Computed values

In experiments on YCo2B2 (I4/mmm), the volume is 11.84 Å³/atom (diffraction). LDA predicts that YCo2B2 in I4/mmm, tetragonal has an average volume per atom of 11.2 Å³ per atom.
LDA gives CaMnO2 in P4/mmm (remark: not the ground state) a total magnetic moment per atom of 0.80 μB/atom.